Q: What does HSE give for ErFe2Si2 in I4/mmm (-2% biaxial strain in the (001) plane)?
A: The calculated band gap is 0.0 eV.

Experimentally, unstrained NaBO2 (R-3c) has a volume of 11.08 Å³/atom (diffraction).
Q: What does r²SCAN give for NaBO2 in Cmc21 (-3% uniaxial strain along [010])?
A: The volume is 13 Å³/atom.

Task: estimate the RPA@r²SCAN result for Ti2CaBaO6 in R3.
Answer: energy of formation -3.3 eV/atom

Q: What does HSE give for NiRh2ScB in P4/mmm (+1.5% biaxial strain in the (110) plane)?
A: The density of states within about 0.2 eV of the Fermi level is 0.040 states/eV per atom, the energy relative to the unstrained cell is 6.444 meV/atom and the mean in-plane stress, positive in tension is 5.272 GPa.

Q: What does r²SCAN+D3(BJ) give for LiGaSSe in Cm?
A: The calculated band gap is 1.0 eV.

Task: estimate the r²SCAN result for SnZnAu2Te4 in I-4.
Answer: density 7.174 g/cm³, mean distance to the nearest neighbour 2.697 Å, lattice constant a 6.338 Å, lattice constant c 12.54 Å and mean distance from the Sn site to its 4 nearest neighbours 2.816 Å

Task: estimate the GGA-PBEsol result for Sn3GaIn2Zn2Sr2 in C2.
Answer: bulk modulus 48 GPa

Task: estimate the AM05 result for AlLaB2O6 in R-3.
Answer: volume 11 Å³/atom

Task: estimate the GGA-PBEsol result for Al2GaYN4 in Pmm2 (+3.6% uniaxial strain along [010]) (remark: without LO-TO splitting).
Answer: top optical phonon 705 cm-1

Q: What does PET-MAD-S 1.6 (machine-learned potential) give for InZn2Cu3Hf3Mg3 in Imm2?
A: The shear modulus (Hill average) is 47.80 GPa, the Young's modulus (Hill average) is 123.8 GPa, the highest zone-centre vibration of the computed cell is 297.3 cm⁻¹, the energy of mixing from MgHfCuZn and MgHfCuIn in the F-43m structure is -4.459 meV/atom, the Poisson's ratio (Hill average) is 0.295 and the longitudinal speed of sound in a polycrystal is 4.383 km/s.

In the lab, Si0.5Ge0.5 (alloy, amorphous) shows an optical gap of 1.43 eV (film, hydrogenated a-Si,Ge:H, about 50 at.% Ge, magnetron sputtered, Tauc plot).
Task: estimate the LC-ωPBE result for zincblende Si0.5Ge0.5 in F-43m (+2.4% biaxial strain in the (111) plane).
Answer: calculated band gap 5.2 eV

Q: What does MACE-MPA-0 (machine-learned potential) give for BaAlBSnO6 in R3 (remark: doubtful: the cell and its end members may not have kept one structure)?
A: The energy of mixing from BaB2SnO6 and BaAl2SnO6 in the R-3 structure is 145.1 meV/atom.

Task: estimate the rVV10 result for Sn4ZrS4Se6 in P3m1.
Answer: bulk modulus 35 GPa

Task: estimate the DD-RSH-CAM result for PbRhTiLi in F-43m (-0.5% uniaxial strain along [001]).
Answer: calculated smallest direct gap 1.817 eV

Q: What does GGA-PBEsol give for SnGe2Pb2 in Imm2?
A: The density of states within about 0.2 eV of the Fermi level is 0.194 states/eV per atom.

Task: estimate the MACE-MPA-0 (machine-learned potential) result for Ru4CoNi5 in P2/m.
Answer: volume 12 Å³/atom

Q: What does r²SCAN+SOC give for SnSi7 in P3m1?
A: The density of states within about 0.2 eV of the Fermi level is 0.069 states/eV per atom.

Task: estimate the DFT-LDA result for TiZrN in Cmmm (remark: doubtful: it includes the strain energy of another functional's geometry).
Answer: energy of mixing from Zr2N and Ti2N in the Pnnm structure 29.88 meV/atom

Task: estimate the DFT-LDA result for BiCdS2Br in C2/m.
Answer: calculated smallest direct gap 1.603 eV

Task: estimate the PET-OMat-S (machine-learned potential) result for MnCd4Se2Te3 in Imm2 (remark: not the ground state).
Answer: shear modulus (Hill average) 13.58 GPa, Young's modulus (Hill average) 36.50 GPa, Poisson's ratio (Hill average) 0.344, longitudinal speed of sound in a polycrystal 3.283 km/s, transverse speed of sound in a polycrystal 1.601 km/s and elastic Debye temperature 167.3 K

Task: estimate the r²SCAN result for NbAlBa2O6 in Fm-3m (+3% uniaxial strain along [111], other dimensions held) (remark: without LO-TO splitting).
Answer: top optical phonon 730 cm-1

Task: estimate the SevenNet-0 (machine-learned potential) result for BeCdGe2Sb4 in I-4.
Answer: energy of formation 0.1 eV/atom

Q: What does MACE-MPA-0 (machine-learned potential) give for Sn8Rh3Co in P422?
A: The energy of formation is -0.3 eV/atom.

Task: estimate the MACE-MPA-0 (machine-learned potential) result for LaAuAl in C2/m.
Answer: bulk modulus 43 GPa

Task: estimate the TPSS result for Nb3Pd in Pm-3n (remark: doubtful: it includes the strain energy of another functional's geometry).
Answer: energy of formation -0.1 eV/atom

Q: What does PET-OMat-S+D3(BJ) (machine-learned potential) give for ZnTeO4 in P2/c (at 8 GPa)?
A: The lowest optical phonon at the zone centre (negative if imaginary) is 133.6 cm⁻¹.

Q: What does r²SCAN give for Fe2Pt3Mn in C2/m (remark: not the ground state)?
A: The mean distance from the Mn site to its 12 nearest neighbours is 2.741 Å.

Q: What does TM give for BiCaSbF8 in Cm (remark: doubtful: it includes the strain energy of another functional's geometry)?
A: The energy of formation is -2.9 eV/atom.

Task: estimate the MACE-MPA-0 (machine-learned potential) result for Ga2RbCsO4 in I-4.
Answer: elastic constant C44 30.16 GPa, Poisson's ratio (Hill average) 0.320, longitudinal speed of sound in a polycrystal 4.365 km/s, transverse speed of sound in a polycrystal 2.247 km/s and elastic Debye temperature 287.1 K

Q: What does DD-RSH-CAM give for YTeBr in Pmmn (+2% biaxial strain in the (001) plane)?
A: The calculated band gap is 2.7 eV.

Q: What does DFT-LDA give for In3Sc6CdMg2 in C2/m (+2.4% biaxial strain in the (100) plane)?
A: The density of states within about 0.4 eV of the Fermi level is 0.872 states/eV per atom, the energy relative to the unstrained cell is 5.932 meV/atom and the mean in-plane stress, positive in tension is 1.333 GPa.

Q: What does rVV10 give for LaHBr2 in R3m?
A: The mean electron mass is 1.63 m_e.